Within LDA, Mg3O4Zn (11-20) (No. 166) (film thickness 6.0 Å) is found to have a calculated bandgap of 1.29 eV.
A free-standing 2D crystal of HfSSe (No. 156) (3 monolayers) was studied in rSCAN, where its calculated bandgap equals 0.91 eV.
The (001) surface of NaLaO2 (I41/amd) (14.2 Å film) was studied in r²SCAN+rVV10, where its calculated bandgap equals 2.45 eV.
Within HSE06@PBE, the (010) surface of ZnSnAsP (Cc) (12.2 Å film) is found to have a calculated bandgap of 1.15 eV.
AsIn was studied in HSE06, where its calculated bandgap equals 0.44 eV. In the lab, it shows a band gap of 0.42 eV (zinc blende).
GeN4Si2 (010) (No. 11) (film thickness 6.0 Å) was studied in HSE06@PBE, where its calculated bandgap equals 2.96 eV.
The (100) surface of InGaP2 (Pmn21) (4.0 Å film) was studied in HSEsol, where its calculated bandgap equals 2.68 eV. In the lab, bulk InGaP2 (phase not stated) shows a band gap of 1.8 eV.
InP was studied in HSE06, where its calculated bandgap equals 1.26 eV. In experiments on it, the band gap is 1.3 eV (sphalerite).
Within PBE, a free-standing 2D crystal of Hf3S8Zr is found to have a calculated bandgap of 1.24 eV.
Li2O2Pd (No. 71) was studied in GLLB-SC, where its calculated bandgap equals 2.47 eV.
Within PBE, GeSiSn2 (110) (No. 44) (slab thickness 4.1 Å, H-passivated) is found to have a calculated bandgap of 2.33 eV.
BaO6Ta2 (100) (No. 55) (film thickness 12.2 Å) was studied in PBEsol, where its calculated bandgap equals 2.66 eV. When bulk BaO6Ta2 (orthorhombic) is measured, the band gap is 4.1 eV.
fluorite CdF2 (111) (No. 225) (film thickness 15.8 Å) was studied in HSE06@PBE, where its calculated bandgap equals 5.04 eV. In experiments on bulk CdF2 (Fm-3m), the band gap is 8.0 eV (approximate).
Within HSE06@PBE, a free-standing 2D crystal of AsPSi2 (No. 8) (2 monolayers) is found to have a calculated bandgap of 1.74 eV.
Within r²SCAN, the (11-20) surface of Al2NP (P3m1) (8.7 Å film) is found to have a calculated bandgap of 1.53 eV.
Within PBE0+D3(BJ), a free-standing 2D crystal of Br3F3Sc2 (No. 146) (5 monolayers) (remark: doubtful: the step to a band edge, which was taken from another method's bands, may not hold here) is found to have a calculated bandgap of 1.70 eV.
IrPd (10-11) (No. 166) (film thickness 4.7 Å) was studied in RPBE, where its calculated bandgap equals 0.00 eV.
Within PBE0@PBE, MgSe5Zn4 (No. 8) is found to have a calculated bandgap of 3.24 eV.
Within PBEsol, CGeSi5Sn (No. 38) is found to have a calculated bandgap of 0.00 eV.
CoFeNi (No. 156) was studied in optB88-vdW, where its calculated bandgap equals 0.00 eV.
Within HSE06@PBE, a free-standing 2D crystal of epsilon-InSe (2 monolayers) is found to have a calculated bandgap of 1.68 eV. As measured, InSe (P-6m2) has an optical gap of 2.84 eV (film, 1 layer, 300 K, photoluminescence).
Within PBE, HfO8TiZr2 (No. 35) is found to have a calculated bandgap of 2.54 eV.
GeHfO4 (100) (No. 119) (film thickness 7.7 Å) was studied in HSE06@PBE, where its calculated bandgap equals 4.26 eV.
Within PBEsol, O2Si (No. 82) is found to have a calculated bandgap of 5.67 eV. Experimentally, O2Si (phase not stated) has a band gap of 8.8 eV (approximate value).
LiNaNb2O6 (No. 146) was studied in HSE06@PBE, where its calculated bandgap equals 5.13 eV.
Within HSE06, a sheet of BiSb3Te6 (Pm) (1 layer) is found to have a calculated bandgap of 1.12 eV. As measured, bulk BiSb3Te6 (alloy, R-3m) has a band gap of 0.17 eV (FTIR absorption edge).
GePbSi10 (No. 1) was studied in PBE (remark: doubtful: so small a gap may close between the k-points), where its calculated bandgap equals 0.02 eV.
Within r²SCAN, As4In5P (100) (No. 119) (film thickness 6.4 Å) is found to have a calculated bandgap of 0.74 eV.
Al2GaP3 (No. 156) was studied in MS2, where its calculated bandgap equals 1.96 eV.
Within r²SCAN, O8PbSi2Sn (No. 6) is found to have a calculated bandgap of 1.36 eV.
SbTe2Tl (11-20) (No. 166) (film thickness 11.2 Å) was studied in PBE (remark: doubtful: the gap is so narrow that the bands may be crossed or inverted), where its calculated bandgap equals 0.03 eV.
HgS2Se2Zn3 (No. 38) was studied in r²SCANh, where its calculated bandgap equals 1.90 eV.